Within TASK, Sr2ScAgO6 (Fm-3m, #225) (remark: doubtful) is found to have a hole effective mass (harmonic mean over directions) of 1.330 mₑ. GaAlBP3 (Cm, #8) (at the lattice parameters of GaAlBAs3) was studied in SCAN, where its hole effective mass (harmonic mean over directions) equals 0.258 mₑ. ordered HfGe0.5Si0.5O4 (I-4, #82) (+1.5% (001) biaxial strain) was studied in DFT (PBEsol) (remark: doubtful), where its hole effective mass (harmonic mean over directions) equals 2.837 mₑ. CaPO3 (R-3, #148) was studied in r2SCAN meta-GGA, where its hole effective mass (harmonic mean over directions) equals 0.962 mₑ and its optical transition energy (median) equals 7.695 eV. ordered In0.5Al0.5P0.5As0.5 (P3m1, #156) was studied in LDA+SOC, where its hole effective mass (harmonic mean over directions) equals 0.133 mₑ. 3R-CuAlO2 (under uniaxial strain of -1% in the [0001] direction) was studied in r2SCAN meta-GGA (remark: doubtful), where its hole effective mass (harmonic mean over directions) equals 2.808 mₑ. When unstrained CuAlO2 (delafossite 3R, R-3m) is measured, the hole mass is 0.6 m_e (single crystal, in the basal plane, 300 K, ARPES). Within DFT (PBEsol), RuGa2 (Fddd, #70) (at the lattice parameters of FeGa2) (remark: doubtful: the gap is so narrow that the bands may be inverted) is found to have a hole effective mass (harmonic mean over directions) of 0.200 mₑ. C4H4N8 (P2_1/c, #14) (at a pressure of 6 GPa) was studied in HISS (remark: doubtful), where its hole effective mass (harmonic mean over directions) equals 2.147 mₑ. ordered ZnSe0.125Te0.875 (Pmm2, #25) was studied in DFT (PBEsol), where its hole effective mass (harmonic mean over directions) equals 0.206 mₑ, its G_Hill equals 24.58 GPa, its Hill Young's modulus E_H equals 63.66 GPa, its isotropic Poisson ratio (VRH) equals 0.295 and its polycrystalline longitudinal sound velocity equals 3.848 km/s. ZnCdSe4 (P21/c) was studied in BLYP, where its hole effective mass (harmonic mean over directions) equals 0.533 mₑ. Within r2SCAN meta-GGA, YScO4 (Cm) (-1% biaxial strain in the (001) plane) is found to have a hole effective mass (harmonic mean over directions) of 2.100 mₑ, a strain energy of 2.234 meV atom⁻¹ and an average in-plane normal stress (+ tensile, − compressive) of -2.808 GPa. C12H16NiO2S8 (P-1, #2) (at a pressure of 4 GPa) was studied in OFR2, where its hole effective mass (harmonic mean over directions) equals 1.290 mₑ. Ge2H12B2N2 (P2_1/c, #14) (at a pressure of 4 GPa) was studied in LAK, where its hole effective mass (harmonic mean over directions) equals 1.372 mₑ. Within PBEsol+D3(BJ), Li2MgCl4 (Cmmm, #65) (at the lattice parameters of Li2MgBr4) is found to have a hole effective mass (harmonic mean over directions) of 2.856 mₑ. 6H-SiC (P6_3mc, #186) (shear strain of +2.25% between the [1-100] and [11-20] directions) was studied in GFN1-xTB (tight binding), where its hole effective mass (harmonic mean over directions) equals 1.016 mₑ, its strain energy equals 2.441 meV atom⁻¹ and its τ_shear equals 3.076 GPa. Measurements on SiC (6H, P63mc) find a hole mass of 1 m_e (p-type, Hall measurements). Within DFT (PBEsol), La2CoAlO6 (R-3, #148) is found to have a hole effective mass (harmonic mean over directions) of 3.201 mₑ, a G_Hill of 59.94 GPa, a Hill Young's modulus E_H of 163.4 GPa, an elastic stiffness constant C11 of 277.6 GPa and an elastic stiffness constant C12 of 177.4 GPa.